crystal, space group, case, functional, remark, result, expt.
Cr₁₂La, "I4/mmm, No. 139", -, GGA-PBEsol, -, electronic DOS in a window of about ±0.4 eV centered on the Fermi energy 1.188 states/eV per atom, -
PbFeHf, "Pnma, No. 62", -, BLYP, "doubtful: the average over energy may be far from the value at the Fermi level itself, and can even change the other way", electronic DOS in a window of about ±0.4 eV centered on the Fermi energy 0.828 states/eV per atom, -
BaSrCaFeO6, P42/mmc, -, GGA-PBEsol, -, electronic DOS in a window of about ±0.4 eV centered on the Fermi energy 0.490 states/eV per atom; spin polarization near E_F -43.49 %; Γ-point frequency of the computational cell's topmost phonon branch 725.9 cm⁻¹; maximum local spin moment 2.209 Bohr magnetons; ΔE relative to the F-43m configuration -1.425 meV/atom, -
GaW₃C₂, "P6₃/mmc, No. 194", -2.4% biaxial strain parallel to (0001), HSEsol, -, electronic DOS in a window of about ±0.4 eV centered on the Fermi energy 0.520 states/eV per atom, -
Al₃Co₆MoHf₂, "P4/mmm, No. 123", +3.6% biaxial strain parallel to (001), r²SCAN, -, electronic DOS in a window of about ±0.4 eV centered on the Fermi energy 0.357 states/eV per atom; spin polarization near E_F 48.28 %; maximum local spin moment 1.382 Bohr magnetons, -
HfSc₂Ba₃O₉, "P-3m1, No. 164", -1% biaxial strain parallel to (0001), rSCAN, -, electronic DOS in a window of about ±0.4 eV centered on the Fermi energy 0.789 states/eV per atom, -
Ga₄V₈BC₃, "R3m, No. 160", +0.8% biaxial strain parallel to (0001), GGA-PBEsol, -, electronic DOS in a window of about ±0.4 eV centered on the Fermi energy 0.536 states/eV per atom; E_strain 1.418 meV/atom; average in-plane stress (tensile positive) 2.669 GPa, -
Fe₂NbSr₃Se₉, "P-3m1, No. 164", -, r²SCAN, -, electronic DOS in a window of about ±0.4 eV centered on the Fermi energy 0.567 states/eV per atom; spin polarization near E_F -28.53 %; maximum local spin moment 3.372 Bohr magnetons, -
Au₆TiY, "P1, No. 1", -, WC, -, electronic DOS in a window of about ±0.4 eV centered on the Fermi energy 0.508 states/eV per atom, -
Fe3Mn2PdNi6, Pmm2, -, GGA-PBEsol, doubtful, electronic DOS in a window of about ±0.4 eV centered on the Fermi energy 1.041 states/eV per atom; spin polarization near E_F -32.29 %; maximum local spin moment 2.930 Bohr magnetons, -
ordered FeCoPd₂As₁.₅P₀.₅, "Fmm2, No. 42", -, HSE, -, electronic DOS in a window of about ±0.4 eV centered on the Fermi energy 0.397 states/eV per atom, -
HgSn₄PbSe₆, "P2/m, No. 10", +3% biaxial strain parallel to (010), GGA-PBEsol, -, electronic DOS in a window of about ±0.4 eV centered on the Fermi energy 0.257 states/eV per atom; E_strain 10.15 meV/atom; average in-plane stress (tensile positive) 2.020 GPa, -
MoW₄TaN₆, "P-6m2, No. 187", +3% biaxial strain parallel to (11-20), GGA-PBEsol, -, electronic DOS in a window of about ±0.4 eV centered on the Fermi energy 0.507 states/eV per atom; E_strain 42.12 meV/atom; average in-plane stress (tensile positive) 21.70 GPa, -
Au₂ZnRh₂Y₃, "Ama2, No. 40", under +1.5% shear between [100] and [001], vdW-DF-C09, -, electronic DOS in a window of about ±0.4 eV centered on the Fermi energy 0.594 states/eV per atom, -
CuBaTeO₆, "P312, No. 149", -, r²SCAN, -, electronic DOS in a window of about ±0.4 eV centered on the Fermi energy 0.461 states/eV per atom, -
AgGdMg₂, "I4/mmm, No. 139", under an applied pressure of 4.5 GPa, GGA-PBEsol, -, electronic DOS in a window of about ±0.4 eV centered on the Fermi energy 0.876 states/eV per atom; maximum local spin moment 7.160 Bohr magnetons, -
VWO₄, "I4₁md, No. 109", -1.5% strain applied along the [100] axis, r²SCAN, -, "electronic DOS in a window of about ±0.4 eV centered on the Fermi energy 0.352 states/eV per atom; E_strain 3.210 meV/atom; uniaxial stress (+ tensile, − compressive) -6.368 GPa", -
Zn₁₂Cr, "Im-3, No. 204", -, HSE12s, not the ground state, electronic DOS in a window of about ±0.4 eV centered on the Fermi energy 0.310 states/eV per atom; spin polarization near E_F 4.11 %; maximum local spin moment 4.067 Bohr magnetons, -
AlIrO₄, "I4₁md, No. 109", -, GGA-PBEsol, -, electronic DOS in a window of about ±0.4 eV centered on the Fermi energy 0.337 states/eV per atom, -
ordered Ge₀.₂₅Sn₀.₇₅S₁.₅Te₀.₅, "P3m1, No. 156", under +1.12% shear between [11-20] and [1-100], r2SCAN+D3(BJ), "doubtful: the average over energy may be far from the value at the Fermi level itself, and can even change the other way", electronic DOS in a window of about ±0.4 eV centered on the Fermi energy 0.235 states/eV per atom, -
SnGeSi₇C₃, "Cm, No. 8", -4.5% biaxial strain parallel to (001), GGA-PBEsol, -, electronic DOS in a window of about ±0.4 eV centered on the Fermi energy 0.240 states/eV per atom; E_strain 38.58 meV/atom; average in-plane stress (tensile positive) -9.110 GPa, -
Lu₆Se₅, "C2/m, No. 12", +1.6% biaxial strain parallel to (001), SOGGA, -, electronic DOS in a window of about ±0.4 eV centered on the Fermi energy 0.565 states/eV per atom, -
TiWAl10, P312, +1% biaxial strain in the (0001) plane, GGA-PBEsol, -, electronic DOS in a window of about ±0.4 eV centered on the Fermi energy 0.505 states/eV per atom; spin polarization near E_F -4.18 %; E_strain 2.305 meV/atom; average in-plane stress (tensile positive) 2.231 GPa, -
IrCoTa, "Pmma, No. 51", -, r²SCAN, -, electronic DOS in a window of about ±0.4 eV centered on the Fermi energy 0.528 states/eV per atom; ΔE relative to the Pmmm configuration 10.10 meV/atom, -
V₅B₆, "Cmmm, No. 65", "+2.4% biaxial strain in (001), no Poisson relaxation", GGA-PBEsol, -, electronic DOS in a window of about ±0.4 eV centered on the Fermi energy 0.400 states/eV per atom; E_strain 21.78 meV/atom; average in-plane stress (tensile positive) 16.25 GPa, -
MoTa₄SSe₉, "R3m, No. 160", -, rev-vdW-DF2, -, electronic DOS in a window of about ±0.4 eV centered on the Fermi energy 0.533 states/eV per atom, -
ordered Ta₈Al₀.₅Ga₀.₅, "C2/m, No. 12", under an applied pressure of 7.5 GPa, OFR2, -, electronic DOS in a window of about ±0.4 eV centered on the Fermi energy 0.936 states/eV per atom, -
Co₃Mn, "R-3m, No. 166", -, optB88-vdW, -, electronic DOS in a window of about ±0.4 eV centered on the Fermi energy 1.886 states/eV per atom; spin polarization near E_F -9.62 %; maximum local spin moment 2.522 Bohr magnetons, "Co0.75Mn0.25 (alloy, Fm-3m): ordered moment 0.6 μB (for Co, average moment)"
In₄Co₆BiAu, "P3m1, No. 156", -, GGA-PBEsol, -, electronic DOS in a window of about ±0.4 eV centered on the Fermi energy 1.115 states/eV per atom; spin polarization near E_F -53.46 %; maximum local spin moment 1.776 Bohr magnetons, -
NbV₂TiO₈, "P2/m, No. 10", under an applied pressure of 2.5 GPa, GGA-PBEsol, -, electronic DOS in a window of about ±0.4 eV centered on the Fermi energy 0.503 states/eV per atom; spin polarization near E_F 83.34 %; maximum local spin moment 1.220 Bohr magnetons, -
TaW3S8, P-6m2, on the lattice of TaW3Se8, LDA, doubtful, electronic DOS in a window of about ±0.4 eV centered on the Fermi energy 0.195 states/eV per atom, -
Nb4Si2BC, P312, -, OFR2, -, electronic DOS in a window of about ±0.4 eV centered on the Fermi energy 0.398 states/eV per atom, -